Computed values

Crystal  Symmetry  System  measured  Functional  Remark  Result
GeC  P3m1  -3% biaxial strain in the (0001) plane  -  r2SCAN  -  lowest zone-center optical phonon frequency (negative if imaginary) 106.3 cm-1
LiBaGaF6  No. 163  -  -  PET-MAD-S 1.6 (machine-learned potential)  -  V/N 14.5 Å^3/atom
Al4PAs3  No. 121  -  -  PET-OMat-S (machine-learned potential)  -  single-crystal elastic constant C44 52.79 GPa
ReNb3S4Se4  P3m1  -  -  GFN1-xTB (tight binding)  without LO-TO splitting  highest phonon wavenumber at q = 0 (without LO–TO splitting) 337 cm-1
Zn2GeP2Br2  C2  -  -  PBE  -  E_form -0.25 eV per atom
YNbCu2Si4  No. 99  -  -  PBEsol  -  E_form -0.48 eV per atom
SrHfTa2O8  No. 8  +0.75% biaxial strain in the (001) plane  -  SevenNet-0 (machine-learned potential)  -  direction-averaged in-plane stress σip (positive for tension) 0.084 GPa
W4Se7S  Cm  -2% biaxial strain in the (001) plane  -  PBE+D3(BJ)  -  distance from sulfur to the furthest atom in its first coordination sphere 2.413 Å; ε⊥ (normal to the (001) plane) 0.624 %
WSeTe  No. 6  -  -  PBE+D3(BJ)  -  V/N 22.4 Å^3/atom
GeO2  No. 152  at 6 GPa  -  r2SCAN+D3(BJ)  doubtful: it includes the strain energy of another functional's geometry  enthalpy relative to the P6222 phase -229.8 meV/atom
Fe6Al2C  No. 123  -  -  PBEsol  -  density of states within about 0.2 eV of the Fermi energy 0.847 states/eV per atom; spin polarization near EF -49.09 %; largest single-site spin moment (m_max) 2.197 μB
SrAl2ZrO6  No. 155  -  -  PBEsol  -  E_form -3.11 eV per atom
SnSSe  -  atomically thin sheet  -  PBEsol  -  calculated band gap 0.90 eV
CaC2-type SrC2  -  +2% uniaxial strain along [001]  unstrained SrC2 (I4/mmm): volume = 19.09 Å³/atom (diffraction)  PBEsol  -  V/N 18.8 Å^3/atom
NbSiC2  No. 160  -0.75% uniaxial strain along [1-100]  -  PBEsol  -  density of states within about 0.2 eV of the Fermi energy 0.460 states/eV per atom; average band velocity magnitude at EF 3.416 10⁵ m/s; energy difference ΔE with respect to the unstrained lattice 0.807 meV/atom; σ (uniaxial, tension positive) -2.341 GPa
wurtzite InSb  No. 186  -  InSb (F-43m): volume = 33.98 Å³/atom (diffraction)  PBEsol+D3(BJ)  -  V/N 33.2 Å^3/atom